Simulation summary

We ran HISS on the WCr2 (10-10) surface (#194) (12.4 Å film) and found that its calculated E_gap is 0.00 eV. We ran HSE06 on the LaInOSe2 (110) surface (#39) (7.9 Å film) and found that its calculated E_gap is 2.34 eV. When the GaAl2BP4 (11-20) surface (#156) (5.5 Å film) is calculated with HSE06, the calculated E_gap is 0.99 eV. When the Mn3N (11-20) surface (#187) (5.1 Å film) is calculated with r2SCAN (remark: doubtful), the calculated E_gap is 0.00 eV. When the In3AsS3 (010) surface (#8) (4.0 Å film) is calculated with r2SCAN, the calculated E_gap is 1.78 eV. When a (101) film of Mn2Co4Ga2C (about 8 Å thick (on the ordered crystal's own axes), with Fe for the outermost Co) is calculated with HSE06, the calculated E_gap is 0.00 eV. We ran N12-SX on the K4AgCl5 (100) surface (#79) (14.3 Å film) and found that its calculated E_gap is 4.27 eV. We ran r2SCAN+D4 on Al5InGa2Te4Se4 (Pm) and found that its calculated E_gap is 1.11 eV. When the ordered Ga0.5Al0.5N (010) surface (#8) (6.3 Å film) is calculated with HSE06@PBE, the calculated E_gap is 3.57 eV. When Ag2PdCoF6 (#2) is calculated with HSEsol, the calculated E_gap is 1.67 eV. When the (001) surface of In2Te (C2/m) (12.6 Å film) is calculated with HSE06, the calculated E_gap is 0.00 eV. When the (11-20) surface of Ta2V2CN3 (P3m1) (4.7 Å film) is calculated with HSE12, the calculated E_gap is 0.00 eV. When ZrHf2S6 (#162) is calculated with HSE06+D3(BJ), the calculated E_gap is 1.77 eV. We ran PBEsol on AuCu8 (I4/mmm) and found that its calculated E_gap is 0.00 eV. As measured, IrTe2 (C2/m) has a band gap of 0 eV (a metal, no gap). When triclinic iridium ditelluride (#2) is calculated with HSE06, the calculated E_gap is 0.00 eV. When ZrTi3S4Se4 (#8) is calculated with HISS, the calculated E_gap is 0.73 eV.